Calculated properties

At the DFT-LDA level, monoclinic DyNbO4 shows a computed energy band gap of 0.00 eV. Experimentally, it has a band gap of 4.9 eV (monoclinic fergusonite, powder, 300 K, diffuse reflectance). At the r2SCAN meta-GGA level, the UPdSn (10-10) surface (space group P6_3/mmc, no. 194) (film thickness 17.0 Å) shows a computed energy band gap of 0.00 eV. As measured, bulk UPdSn (CaIn2 type, P63/mmc) has a band gap of 0 eV (a metal, no gap). At the GGA-PBEsol level, Ac2Cu2O5 (space group C2/m) shows a computed energy band gap of 0.00 eV. According to HSE06 hybrid DFT, Mg2Ir3Zn3 (space group Amm2, no. 38) has a computed energy band gap of 0.00 eV. At the r2SCAN meta-GGA level, the ordered Sn0.5Ge0.5O2 (001) surface (space group Pmmm, no. 47) (film thickness 9.8 Å) shows a computed energy band gap of 1.47 eV. According to HSE06 hybrid DFT, GaBAl6N4As4 (space group P1, no. 1) has a computed energy band gap of 0.66 eV. At the HSE06 hybrid DFT level, the Sc4ZrNi5 (110) surface (space group P4/mmm, no. 123) (film thickness 4.4 Å) shows a computed energy band gap of 0.00 eV. At the HSE06 hybrid DFT level, the (001) surface of La2PdAs (space group Cmcm) (8.7 Å film) shows a computed energy band gap of 0.00 eV.